DFT results

At the r²SCAN+D4+SOC level, the (11-20) face of CdO (cadmium oxide) (P63/mmc, hexagonal) (t_film = 9.6 Å) shows an ionisation energy of 5.4 eV. At the HSE level, Na2CN2 (100) (C2/m, monoclinic) (t_film = 9.5 Å) shows an ionisation energy of 4.8 eV. According to r²SCAN+D3(BJ), a two-dimensional crystal of HfSn2Se6 (hafnium tin selenide) (R-3, rhombohedral) (1L nanosheet) has an ionisation energy of 6.4 eV. According to HLE17, the (100) face of Ba2CaS3 (barium calcium sulfide) (Immm, orthorhombic) (t_film = 8.6 Å) has an ionisation energy of 5.0 eV. According to TASK, the (110) face of LiCaCoH6 (lithium calcium cobalt hydride) (F-43m, cubic) (t_film = 9.4 Å) has an ionisation energy of 4.8 eV. At the r²SCAN+D3(BJ)-ATM level, the (11-20) surface of CaZnOS (P63mc) (9.3 Å film) shows an ionisation energy of 5.4 eV. At the GGA-PBEsol level, the (100) surface of FrCuO (Cmcm) (9.1 Å film) shows an ionisation energy of 2.5 eV. At the r²SCAN level, the (010) face of BaAg2HfSe4 (barium silver hafnium selenide) (I222, orthorhombic) (t_film = 11.4 Å) shows an ionisation energy of 5.7 eV. According to r²SCAN+D3(BJ)-ATM, a two-dimensional crystal of Hf4ZrSe8Te2 (Cm, monoclinic) (1L nanosheet) has an ionisation energy of 5.2 eV. According to HSE, the (100) surface of Cd4AsSe2I (I-42m) (15.6 Å film) has an ionisation energy of 5.4 eV. According to GGA-PBEsol, the (10-10) face of KCuCl2 (potassium copper chloride) (R-3m, rhombohedral) (t_film = 9.8 Å) has an ionisation energy of 4.2 eV. At the HSE level, the (100) surface of Cs2AgBiCl6 (I4/m) (7.5 Å film) shows an ionisation energy of 7.0 eV. Experimentally, Cs2AgBiCl6 (Fm-3m) has an ionisation energy of 6 eV (film, UPS). According to mBEEF, Y2SSe2 (010) (Immm, orthorhombic) (t_film = 11.2 Å) has an ionisation energy of 6.0 eV. According to HSE06+D3, a two-dimensional crystal of SbGaSe2Te (Pm, monoclinic) (1L nanosheet) (remark: doubtful) has an ionisation energy of 6.0 eV. At the GGA-PBEsol level, Rb4SSe (11-20) (R-3m, rhombohedral) (t_film = 11.0 Å) shows an ionisation energy of 3.3 eV. At the HSE level, the (110) surface of Mg3BN3 (P4/mmm) (10.9 Å film) shows an ionisation energy of 4.3 eV. According to DFT-LDA, the (11-20) face of Li2SrSe2 (lithium strontium selenide) (P-3m1, trigonal) (t_film = 6.4 Å) has an ionisation energy of 4.9 eV. According to r²SCAN, a film, in (001) orientation, of KMnO4 (potassium manganese oxide) (thickness: approx. 11 Å) has an ionisation energy of 7.9 eV. At the GGA-PBEsol level, a two-dimensional crystal of Mo2S2SeTe (remark: doubtful) shows an ionisation energy of 5.1 eV. According to HSEsol, a two-dimensional crystal of ZrNCl has an ionisation energy of 7.2 eV. At the HSE level, KInSbH (11-20) (R3m, rhombohedral) (t_film = 11.3 Å) shows an ionisation energy of 4.2 eV. At the HSE12 level, a sheet of PbClI (P3m1) (3 layers) (remark: doubtful) shows an ionisation energy of 7.2 eV. At the r²SCAN+D3(BJ) level, the (001) face of MgZnS2 (magnesium zinc sulfide) (Pnma, orthorhombic) (t_film = 13.7 Å) shows an ionisation energy of 5.9 eV. At the HSE level, the (11-20) face of BeCdHgS3 (beryllium cadmium mercury sulfide) (P3m1, trigonal) (t_film = 5.8 Å) shows an ionisation energy of 6.5 eV.